Simulation summary

According to PBEsol, FeCo2S4 (C2/m) has a formation energy of -0.6 eV/atom.
At the PET-MAD-S 1.6 (machine-learned potential) level, InAl2 (P-3m1) shows a C44 of 7.47 GPa and a Poisson's ratio (Voigt–Reuss–Hill average) of 0.420.
At the PBEsol+D3(BJ) level, the lead mercury zinc telluride PbHgZnTe3 (I4mm) (under 4 GPa) shows an electronic DOS in a window of about ±0.2 eV centered on the Fermi energy of 0.452 states/eV per atom.
According to r2SCAN, Y4Sb3S (Pmm2) (same cell size and shape as Y4Sb3Se) has a mean nearest-neighbour (NN) spacing of 3.055 angstrom and a ⟨d⟩ from the S site to its 6 NNs of 3.038 angstrom.
At the PET-OMat-S (machine-learned potential) level, the Mg-Co-Pd compound MgCo2Pd9 (I4/mmm) shows a bulk elastic modulus of 145 GPa.
At the HSE06+D3(BJ) level, Nb2Pt3S6Se4 (P3m1) shows a theoretical E_g of 0.0 eV.
At the MS-PBEl level, Mn2Fe2Ge2N (C2/m) shows a magnetic moment of 1.1 μB/atom.
At the PBEsol level, the Pt-Au-Ga compound Pt3Au2Ga2 (R-3m) shows an electronic DOS in a window of about ±0.2 eV centered on the Fermi energy of 0.412 states/eV per atom, a VRH shear modulus G of 28.11 GPa, a Young's modulus E in the Hill approximation of 79.95 GPa, a Poisson's ratio (Voigt–Reuss–Hill average) of 0.422, a polycrystalline longitudinal sound velocity of 3.568 km s⁻¹ and a v_t (polycrystal) of 1.310 km s⁻¹.
At the HSE06+D3(BJ) level, C2H7ClN4O5 (P21/c) (at 2 GPa) shows a V/N of 9 Å³ per atom.
According to PET-MAD-S 1.6 (machine-learned potential), the Ir-Ga compound Ir2Ga5 (C2/c) (-1% uniaxial deformation along [010]) has a V/N of 16 Å³ per atom.
According to r2SCAN, the Ru-Cu-Al compound Ru4Cu3Al3 (Cm) (biaxially strained by +1.6% in the (001) plane, cell otherwise fixed) has an electronic DOS in a window of about ±0.2 eV centered on the Fermi energy of 0.868 states/eV per atom, an E(ε) − E(0) of 7.813 meV atom⁻¹ and an average in-plane stress (tensile positive) of 5.962 GPa.
At the r2SCAN+D3(BJ) level, 1T-TaS2 shows a V/N of 19 Å³ per atom. Measurements on TaS2 (Fmm2) find a volume of 35.06 Å³/atom (diffraction).
At the PBEsol level, the Gd-Ag-In compound GdAgIn (P-62m) shows a theoretical E_g of 0.0 eV.
According to PBEsol, the Nb-Ru-Co compound NbRu4Co3 (Cmm2) (under 1.5 GPa) has an electronic DOS in a window of about ±0.2 eV centered on the Fermi energy of 1.170 states/eV per atom, a spin polarization near E_F of 6.78 % and a maximum site-projected spin moment of 0.391 Bohr magnetons.
At the SevenNet-l3i5 (machine-learned potential) level, Pb4Zn2S3Se3 (C2/m) shows a V/N of 25 Å³ per atom.
According to GFN1-xTB (tight binding), ordered AlAs0.875Sb0.125 (I-42m) has a wavenumber of the lowest-lying optical phonon at the Brillouin zone centre (negative if imaginary) of 29.30 cm-1.
According to r2SCAN+D3(BJ), SbPSe (P4/nmm) has a formation energy of 0.2 eV/atom.
At the OFR2 level, the Au-Pb compound Au2Pb (Fm-3m) shows a theoretical E_g of 0.0 eV. When Au2Pb (Fd-3m) is measured, the band gap is 0 eV (a metal, no gap).
At the PBEsol level, Sc6PAs5 (C2/m) shows an electronic DOS in a window of about ±0.4 eV centered on the Fermi energy of 0.154 states/eV per atom.
At the MS-PBEl level, the Al-W-Mo compound AlW4Mo5 (P4/mmm) shows a V/N of 16 Å³ per atom.
At the r2SCAN+D3(BJ) level, SnH2Br2 (C2/c) shows a ⟨d⟩ from the Sn site to its 2 NNs of 1.685 angstrom.
According to r2SCAN, the Nb-Pb compound Nb10Pb7 (P-31m) ((0001) in-plane biaxial strain of -1.6%) has a lattice strain perpendicular to the (0001) planes of 2.181 %.
According to optB88-vdW, ordered Hf2.5Ti0.5Rh2 (P4/mmm) has a theoretical E_g of 0.0 eV.
According to r2SCAN, the W-Mo-Ni compound WMo2Ni2 (I4mm) (-0.8% uniaxial deformation along [001]) has a V/N of 14 Å³ per atom.